CsH2PO4 (P21/c) / r²SCAN / average volume per atom 14.7 Å^3/atom [expt.: CsH2PO4 (P21/m): volume = 14.67 Å³/atom (diffraction)]